Compound	Symmetry	System	experiment	Method	Volume [Å³ per atom]
AuB<sub>4</sub>	#166	-	-	r2SCAN	8.8
ordered Cd<sub>0.25</sub>Hg<sub>0.25</sub>Zn<sub>0.5</sub>Te	#115	-	-	PBEsol+D3	29.7
ordered CaAuAs<sub>0.5</sub>Sb<sub>0.5</sub>	#156	-	-	r2SCAN	23.9
ordered HgS<sub>0.5</sub>Te<sub>0.5</sub>	#156	-	-	HSE06	30.6
NbZr<sub>3</sub>N<sub>4</sub>	#47	-	-	SOGGA11	11.5
Ca4H6BrCl	C2/m	+0.75% biaxial strain in the (010) plane	-	PBEsol	14.1
CaBr<sub>2</sub> (calcium bromide)	#166	-	CaBr2 (Pnnm): volume 32.74 Å³/atom (diffraction)	r2SCAN+D4	32.8
Zn<sub>3</sub>SeTe<sub>2</sub>	#156	-	-	PET-OMat-S (machine-learned potential)	27.6